| Formula | Space group | System | Method | Remark | Result | expt. |
|---|---|---|---|---|---|---|
| UPt2In | I4/mmm | +2% biaxial strain in the (001) plane | rev-vdW-DF2 | - | magnetization M 0.00 Bohr magnetons per atom | - |
| FeBr3 | R-3, rhombohedral | - | DFT-r2SCAN | not the ground state | largest local magnetic moment (spin contribution) 3.904 Bohr magnetons | ordered moment 4.9 μB (single crystal, for Fe, 4.8 K, single-crystal neutron diffraction) |
| BiIn2FeO6 | R3, rhombohedral | - | TASK | not the ground state | largest local magnetic moment (spin contribution) 4.232 Bohr magnetons | - |
| TiBi2RuO6 | R3 | - | MACE-MPA-0 (machine-learned potential) | - | lowest zone-center optical phonon frequency (negative if imaginary) 36.37 cm^-1 | - |
| HfZrCN | P4mm, tetragonal | - | DFT-HSE06 | doubtful: it includes the strain energy of another functional's geometry | ΔE_f -1.53 eV per atom | - |
| β-acetonitrile (C2H3N) | - | - | r2SCAN+D3(BJ) | - | calculated band gap 6.84 eV | - |
| BaYPdNiO5 | P4mm, tetragonal | constrained to the BaYCuNiO5 lattice | DFT-PBEsol | - | N(E) within ~0.2 eV of E_F 0.263 states/eV per atom | - |
| Pb4Sn3S6Se | Cm | -1% uniaxial strain along [010] | SG4 | doubtful: the k-points may have missed a band edge, or a crossing of bands | calculated band gap 0.32 eV | - |